At the DFT (PBEsol) level, HgLi2S2 (space group I4/mmm, No. 139) shows a ΔHf of -0.80 eV atom⁻¹.

According to DFT (PBEsol), AlLaCaSi (space group Amm2, No. 38) has an average DOS within approximately ±0.4 eV of the Fermi level of 0.619 states/eV per atom and an ω_max(Γ) of the simulation cell of 338.2 cm^-1.

According to r2SCAN+D3(BJ), Ru3WC4 (space group R3m, No. 160) has a V/N of 11.6 A^3/atom.

Experiment gives Cu2O (Pn-3m) at ambient pressure a volume of 12.96 Å³/atom (diffraction). At the rSCAN level, Cu2O (dicopper oxide) (space group Pn-3m, No. 224) (2 GPa) shows a V/N of 12.6 A^3/atom.

At the MACE-MPA-0 (machine-learned potential) level, Ga2CoY (space group Cmcm, No. 63) shows a Hill-averaged shear modulus GH of 44.72 GPa, a VRH-averaged elastic modulus E of 114.4 GPa, a Poisson's ratio (Hill) of 0.279, a polycrystalline longitudinal sound velocity of 4.591 km/s, a transverse acoustic velocity vT in polycrystalline form of 2.541 km/s and an elastic-constant Debye temperature TD of 326.4 K.

According to r2SCAN+rVV10, CaGe3S4 (space group Pm, No. 6) (remark: doubtful: this method may have relaxed the cell to another structure than the given one) has a theoretical Eg (direct) of 0.865 eV.

At the PBEsol+D3(BJ) level, BaCaOS (space group P63mc) shows a Hill-averaged shear modulus GH of 18.58 GPa, a VRH-averaged elastic modulus E of 50.37 GPa, an elastic constant C11 of 82.43 GPa, an elastic constant C12 of 47.12 GPa and an elastic constant C13 of 49.69 GPa.

According to DFT (r2SCAN), wurtz-stannite CdAg2SiS4 (biaxial ε∥ = -0.8%, (010) plane) has a strain energy of 0.605 meV per atom and a mean in-plane normal stress in the tension-positive convention of -0.554 GPa.

At the hybrid DFT (HSE06) level, YSb (yttrium monoantimonide) (space group P63/mmc, No. 194) shows a theoretical bandgap of 0.00 eV.

At the HISS level, ScKFr2I6 (space group Fm-3m, No. 225) shows a theoretical bandgap of 4.02 eV.

According to hybrid DFT (HSE06), YSeF (yttrium selenide fluoride) (space group C2/m, No. 12) has a theoretical bandgap of 2.60 eV.

According to DFT (PBEsol), Cu3BaO4 (space group Cmmm, No. 65) (+4.5% strain applied along the [001] axis) has an average DOS within approximately ±0.2 eV of the Fermi level of 0.330 states/eV per atom, a spin polarization near the Fermi level of 1.69 % and a highest spin magnetic moment among all atomic sites of 0.181 μ_B.

At the MACE-MPA-0 (machine-learned potential) level, MnSiO3 (manganese(II) metasilicate) (space group R-3, No. 148) (biaxial ε∥ = -0.8%, (0001) plane) (remark: without LO-TO splitting) shows a maximum zone-center phonon frequency (no LO-TO splitting) of 743 cm^-1.

At the rVV10 level, SrOBr (space group C2/m) shows a theoretical bandgap of 2.62 eV.

Experiment gives MgGeN2 (Pna21) a band gap of 4.28 eV (film, optical transmittance). According to PBEsol+D3, MgGeN2 (magnesium germanium nitride) (space group R-3m, No. 166) (-0.5% strain applied along the [11-20] axis) has a theoretical Eg (direct) of 2.857 eV.

At the r2SCAN+rVV10 level, HgSiTe (space group P3m1, No. 156) shows an average DOS within approximately ±0.4 eV of the Fermi level of 0.323 states/eV per atom and an ω_max(Γ) of the simulation cell of 257.8 cm^-1.